Calculated properties

We ran PBEsol on monoclinic Fe3Ni2 [C2/m] and found that its bulk modulus B is 203 GPa. Measurements on Fe0.60Ni0.40 (alloy, Fm-3m) find a bulk modulus of 129 GPa (paramagnetic-state modulus). We ran r²SCAN on cubic CaFe8As24(110) [Pm-3] and found that its surface energy is 0.9 J/m². When tetragonal ordered Hg0.2Zn0.8Se [I-4] (light: lamp, lifetime: 1, gap: HSE06, bands: semilocal) is calculated with HSE06, with r²SCAN's spin-orbit correction, the computed band gap Eg in the photovoltaic cell is 1.73 eV. When monoclinic NaAgFe2S4 [Pc] is calculated with r²SCAN, the formation enthalpy is -0.7 eV atom⁻¹. We ran r²SCAN on InVO4-I and found that its clamped-ion permittivity ε∞ computed with the r2SCAN functional is 3.85. We ran r²SCAN on hexagonal FeSe and found that its average volume per atom is 18 Å3/atom. In experiments on it, the volume is 17.06 Å³/atom (diffraction). We ran LDA, by a search for non-collinear orders on trigonal MnOs2B2 [P-3m1] and found that its total magnetic moment allowing for noncollinear order is 0.00 μB per formula unit. When tetragonal V3Cu2 [I4/mmm] is calculated with r²SCAN, the formation enthalpy is 0.0 eV atom⁻¹. When orthorhombic P4O9 [Pnma] is calculated with r²SCAN+rVV10, the modulus of rigidity is 28 GPa and the modulus of elasticity is 67.3 GPa. We ran r²SCAN on orthorhombic ErFe3N4 [Pnma] and found that its average volume per atom is 12 Å3/atom. When orthorhombic GdSc3O6 [Pnma] is calculated with r²SCAN, the calculated density is 5.25 g/cm³, the signed distance to the hull of all other phases (positive above) is 53 meV atom⁻¹ and the crystal binding energy relative to isolated atoms is 7.09 eV atom⁻¹. We ran r²SCAN on Cu3ZnO4 [P-4m2] and found that its average volume per atom is 11 Å3/atom. When monoclinic InNbF8 [P2/c] is calculated with r²SCAN+rVV10, the average volume per atom is 14 Å3/atom. We ran r²SCAN on tetragonal Fe9Pd9Pt8 [P4/m] and found that its largest local moment is 3.40 Bohr magnetons, its saturation magnetization is 1.10 T, its absolute DOS spin polarization at EF is 45 % and its energy gain of the FM state over the most stable alternative spin configuration is 44 meV per magnetic atom. When trigonal Ti3Nb2Mn6Sn [P-3m1] is calculated with r²SCAN, the largest local moment is 2.86 Bohr magnetons, the saturation magnetization is 0.00 T and the absolute DOS spin polarization at EF is 0.00 %. We ran r²SCAN on orthorhombic MnNiAs [Pnma] and found that its formation enthalpy is -0.4 eV atom⁻¹. We ran r²SCAN on tetragonal CsHgF2 [I-4m2] and found that its average volume per atom is 27 Å3/atom. When trigonal SrSnO [P3m1] is calculated with r²SCAN, the average volume per atom is 21 Å3/atom. We ran r²SCAN+rVV10 on Ti2V3P5 [Pmma] and found that its average volume per atom is 15 Å3/atom. We ran r²SCAN on HfMnZn2 [P21/m] (no spin) and found that its average volume per atom is 15 Å3/atom. We ran r²SCAN on orthorhombic LaYGa2O6 [Fddd] and found that its average volume per atom is 13 Å3/atom. We ran r²SCAN+rVV10 on monoclinic Hf2VN4 [C2/m] and found that its largest local moment is 0.49 Bohr magnetons, its saturation magnetization is 0.00 T and its energy gain of the FM state over the most stable alternative spin configuration is -16 meV per magnetic atom. We ran r²SCAN+rVV10 on monoclinic Ge2WO7 [C2] and found that its calculated density is 5.65 g/cm³, its signed distance to the hull of all other phases (positive above) is 121 meV atom⁻¹ and its crystal binding energy relative to isolated atoms is 5.60 eV atom⁻¹. We ran r²SCAN+U on CoGa2O5 [P-1] and found that its largest local moment is 0.95 Bohr magnetons, its saturation magnetization is 0.00 T and its energy gain of the FM state over the most stable alternative spin configuration is -7 meV per magnetic atom. When LiBiSe2 [P3m1] is calculated with r²SCAN+rVV10, the bulk modulus B is 39 GPa. When orthorhombic Li5N [Immm] is calculated with r²SCAN, the net spin moment is 0.0 μB per atom. When BaYO(BO3) [Pnma] is calculated with r²SCAN, the calculated density is 4.86 g/cm³, the signed distance to the hull of all other phases (positive above) is 82 meV atom⁻¹ and the crystal binding energy relative to isolated atoms is 6.64 eV atom⁻¹. We ran r²SCAN on triclinic SrSiB2O6 [P1] and found that its calculated density is 3.74 g/cm³, its signed distance to the hull of all other phases (positive above) is 65 meV atom⁻¹ and its crystal binding energy relative to isolated atoms is 6.50 eV atom⁻¹. When monoclinic Pd5Te7 [C2/m] is calculated with PBEsol+DMFT at 600 K with a fixed double counting, the minimum of the magnetic-ion character at the VBM and at the CBM (DMFT, 0 if gapless or if the gap is set by a wide band) is 0.00 %. We ran r²SCAN on monoclinic Ti3Ta2N4 [C2] and found that its average volume per atom is 11 Å3/atom. We ran r²SCANh on tetragonal FePO4 [I-4] and found that its average volume per atom is 17 Å3/atom. Experimentally, FePO4 (P3121) has a volume of 13.94 Å³/atom (diffraction). When monoclinic Ta3Ni4WTe4 [P2/m] is calculated with r²SCAN+rVV10, the calculated density is 10.55 g/cm³, the signed distance to the hull of all other phases (positive above) is 66 meV atom⁻¹, the crystal binding energy relative to isolated atoms is 5.56 eV atom⁻¹ and the total DOS at the Fermi energy is 0.63 per eV per atom.